Calculated properties

[SevenNet-l3i5 (machine-learned potential)] In3Al2N2As3 (R3m): energy of formation = -0.09 eV per atom
[PET-OMat-S+D3(BJ) (machine-learned potential)] MgGa2SiP4 (I-42m): energy of formation = -0.40 eV per atom
[PBEsol+D3(BJ)] Be2Al2Si2P3N3 (P1) (remark: doubtful: it includes the strain energy of another functional's geometry): energy of formation = -0.66 eV per atom
[PET-OMat-S (machine-learned potential)] PbLaAgSeTe2 (Cmcm): energy of formation = -0.88 eV per atom
[GGA-PBEsol] KZnP (P63/mmc): energy of formation = -0.45 eV per atom
[TM] LaZr2Ir2 (I4/mmm): energy of formation = -0.65 eV per atom
[PET-OMat-S (machine-learned potential)] Pt5AgSi (P4/mmm): energy of formation = -0.29 eV per atom
[MS-PBEl] Sr2Mg2CdAgSn4 (C222): energy of formation = -0.45 eV per atom
[r2SCAN meta-GGA] NaHgBiS4 (I-4): energy of formation = -0.29 eV per atom
[MACE-MPA-0 (machine-learned potential)] PbSi4C2Ge3 (Imm2): energy of formation = 0.26 eV per atom
[rSCAN] CaAl2Se4 (I422) (remark: doubtful: it includes the strain energy of another functional's geometry): energy of formation = -1.38 eV per atom
[AM05] Be4ZrTi (Immm) (remark: doubtful: it includes the strain energy of another functional's geometry): energy of formation = -0.12 eV per atom
[HSE06 hybrid DFT] HfW4VN6 (P3m1) (remark: not the ground state; doubtful: it includes the strain energy of another functional's geometry): energy of formation = -0.22 eV per atom
[HSE06 hybrid DFT] TiGaAl (P-6m2) (remark: doubtful: it includes the strain energy of another functional's geometry): energy of formation = -0.32 eV per atom
[GGA-PBEsol] Ta2W2Nb (C2/m): energy of formation = -0.05 eV per atom
[RPA@r2SCAN] ScZr5 (P-62m): energy of formation = -0.01 eV per atom
[HSE06 hybrid DFT] Ta4NbVN6 (P-6): energy of formation = -1.25 eV per atom
[PET-MAD-S 1.6 (machine-learned potential)] CsRbCdSnCl6 (R3): energy of formation = -1.71 eV per atom
[MACE-MPA-0 (machine-learned potential)] Hg4PbSe4Te (Imm2): energy of formation = -0.22 eV per atom
[vdW-DF3-opt1] TaNbAsP (Pmm2): energy of formation = -0.81 eV per atom
[rVV10] Ta2NbVS8 (Pmm2): energy of formation = -1.11 eV per atom
[HSE06 hybrid DFT] Zn7S4Te3 (R3m) (remark: doubtful: it includes the strain energy of another functional's geometry): energy of formation = -0.75 eV per atom
[HSE06+D3(BJ)] In2Ga2TeS5 (Cm): energy of formation = -0.77 eV per atom
[PET-MAD-S 1.6 (machine-learned potential)] KSrHgP (F-43m): energy of formation = -0.61 eV per atom
[vdW-DF2] HfPd (P21/m): energy of formation = -0.63 eV per atom [measured: HfPd (Cmcm): formation enthalpy -134.8 kJ/mol (high-temperature mixing calorimetry at 1400 K)]
[r2SCAN meta-GGA] Zn2TiSe2S2 (Fmm2): energy of formation = -1.00 eV per atom
[rev-vdW-DF2] NbTiSi2 (Amm2): energy of formation = -0.66 eV per atom
[DFT-LDA] Li4Ba2Ca2Sb3As (Cm) (remark: doubtful: it includes the strain energy of another functional's geometry): energy of formation = -1.01 eV per atom
[GGA-PBEsol] MgBeGe2As3P (P1): energy of formation = -0.18 eV per atom
[DFT-LDA] Au5Sn2 (P4/mmm) (remark: doubtful: it includes the strain energy of another functional's geometry): energy of formation = -0.02 eV per atom
[HSE06 hybrid DFT] W5Nb3 (Pm) (remark: doubtful: it includes the strain energy of another functional's geometry): energy of formation = 0.14 eV per atom
[GGA-PBEsol] MnP-type ZrTe (Pnma): energy of formation = -0.95 eV per atom